DFT results

Formula	Space group	System	Method	Remark	Result	lab value
Zn3WN4	I-42m	-1% equibiaxial strain in (100)	DFT-r2SCAN	-	volume 12.1 Å³/atom	-
4H-SnS2	-	-	r2SCAN+D3(BJ)	without LO-TO splitting	highest zone-center phonon frequency 364 cm-1	SnS2 (P-3m1): highest zone-centre phonon = 339 cm⁻¹ (single crystal, room-temperature far-infrared reflectivity)